Calculated properties

GGA-PBE gives monoclinic MgGeSn₂N₄ in C2 (applied [001]–[010] shear of +4.5%) a ⟨dNN⟩ of 2.041 angstrom.
MACE-MPA-0+D3(BJ) (machine-learned potential) predicts that orthorhombic AlOCl in Pmmn (-2% [100] uniaxial strain) (remark: without LO-TO splitting) has a highest-frequency Γ mode without LO–TO splitting of 768 1/cm.
In the lab, unstrained KI (rocksalt, Fm-3m) shows a band gap of 6.0 eV. HSE06@PBE gives CsCl-type KI (ε_biax = +1.6% in the (110) plane) a calculated Eg of 4.24 eV.
r²SCAN predicts that TiTaMo4 in P2/m (+0.75% biaxial strain in the (001) plane) has a length of lattice vector a of 2.828 angstrom, a cell length b of 4.487 angstrom, a unit-cell edge length c of 7.652 angstrom, a D_calc of 10.48 g cm⁻³, a ⟨dNN⟩ of 2.702 angstrom and a shortest Ti–neighbor distance in the first coordination shell of 2.717 angstrom.
HSE06@PBE gives trigonal ZnCd₅S₃Se₃ in P3m1 (ε_biax = +0.5% in the (0001) plane) a calculated Eg of 1.50 eV.
rVV10 gives Ta2Si4C5 in R-3m (at 4.5 GPa) a DOS within ~0.4 eV of EF of 0.181 states/eV per atom.
In the lab, CO2 (Pa-3) at ambient pressure shows a volume of 14.82 Å³/atom (150 K, diffraction). optB88-vdW predicts that hexagonal CO₂ in P6₂22 (at a pressure of 6 GPa) has a mean atomic volume of 8.1 Å3/atom.
HSE06@PBE gives CdI2-type MgI₂ a calculated min. direct gap of 4.735 eV.
When PbS (Fm-3m) is measured, the bulk modulus is 52.9 GPa. GGA-PBE predicts that galena (PbS) has a bulk modulus K of 53 GPa.
revPBE predicts that orthorhombic NiWSi in Amm2 has a DOS within ~0.4 eV of EF of 0.611 states/eV per atom.
Experimentally, Ba2BiTaO6 (R-3) has a band gap of 3.2 eV (film, 40 nm, optical absorption). GGA-PBE predicts that Ba2BiTaO6 in C2/m has a calculated min. direct gap of 2.603 eV.
PET-OMat-S (machine-learned potential) predicts that trigonal HfSiC₂ in P3m1 has a bulk modulus K of 162 GPa.